Computed values

- monoclinic ordered Ga₀.₂₅Al₀.₇₅N (space group Pm): LDA volume 10.5 Å³ per atom
- Al2Sn2Se3S (space group Fmm2): PBEsol volume 24.8 Å³ per atom
- hexagonal HfCuIn (space group P6₃/mmc): r²SCAN volume 18.1 Å³ per atom
- LiCu2VS3Se (space group Cm): HSEsol volume 21.7 Å³ per atom
- orthorhombic Hf₃PbO₈ (space group Immm), biaxially strained by -3% in the (001) plane: SevenNet-0 (machine-learned potential) volume 12.5 Å³ per atom
- NbW2S4Te2 (space group Cm), at 1.5 GPa: r²SCAN+rVV10 volume 20.3 Å³ per atom
- rhombohedral BaSrPdGa (space group R3m): LDA volume 33.3 Å³ per atom
- L12 Pt3In (space group Pm-3m), +0.75% uniaxial strain along [111]: HSE06 volume 16.1 Å³ per atom [measured: unstrained Pt3In (Pm-3m): volume = 15.86 Å³/atom (diffraction)]
- orthorhombic ordered TiTaSi₀.₂₅Ge₀.₇₅ (space group Amm2): MACE-MPA-0 (machine-learned potential) volume 17.1 Å³ per atom
- cubic Pd₃Zn (space group Pm-3m), biaxially strained by -1.5% in the (001) plane: LDA volume 13.8 Å³ per atom
- monoclinic LuYO₃ (space group P2/m): LDA volume 12.5 Å³ per atom
- SiGe5O12 (space group P1): MACE-MPA-0 (machine-learned potential) volume 14.3 Å³ per atom